Simulation summary

Experimentally, C (P63/mmc) has a volume of 5.56 Å³/atom (diffraction). We ran r2SCAN on hexagonal diamond (C) and found that its average volume per atom is 5.7 Å³/atom.

When BaSnS3(010) surface (Pnma) (d_slab = 5.9 Å) is calculated with PBEsol, the ionisation energy is 5.60 eV.

We ran MACE-MPA-0 (machine-learned potential) on KNaPH (P3m1) and found that its minimum optical phonon frequency ω_min at the Γ point (imaginary modes negative) is 79.11 cm-1.

When In3Al2P4As(100) surface (Imm2) (d_slab = 8.1 Å) is calculated with PET-MAD-S 1.6 (machine-learned potential), the surface energy is 0.78 J m⁻².

We ran r2SCAN on Sn substituting for As in CoAsO4 (Pnc2) (1 in 4) and found that its lattice constant a is 4.793 angstrom, its lattice constant b is 4.309 angstrom, its unit-cell edge length c is 5.321 angstrom, its mean distance between the dopant and its 6 nearest neighbours is 2.017 angstrom and its relative change in volume per atom is 4.275 %.

We ran MS-PBEl on a neutral He interstitial in KLiHgF6 (P312) (27-atom cell, from the pure elements) (remark: doubtful: it includes the strain energy of another functional's geometry) and found that its E_form is 0.26 eV.

When Re substituting for Cu in stannite Cu2ZnGeSe4 (I-42m) (1 in 8) is calculated with r2SCAN, the energy of substitution is 3.52 eV.

We ran LDA on the (11-20) surface of InAl3P2Sb2 (R3m) (10.5 Å film) and found that its ionisation energy is 5.24 eV.

We ran PET-OMAD-S (machine-learned potential) on Sc2HfIr3 (P4/mmm) and found that its average volume per atom is 16.6 Å³/atom.

When a Hf-for-Ta substitution (site 3 of 4) in ordered Ta0.8Nb0.2N (Cm) (site fraction 1/12) is calculated with HSE06, the N(E) within ~0.4 eV of EF is 0.188 states/eV per atom.

When a (110) film of CdSiSb2 (about 9 Å thick (on the ordered crystal's own axes), with Bi for the outermost Sb) is calculated with HISS, the electron affinity (EA) is 4.16 eV.

When a Mg-for-In substitution (6-fold site) in In3S4 (I41/amd) (site fraction 1/12) is calculated with PBEsol, the lattice constant a is 7.732 angstrom, the unit-cell edge length c is 10.92 angstrom, the mean distance between the dopant and its 6 nearest neighbours is 2.608 angstrom and the relative change in volume per atom is -1.526 %.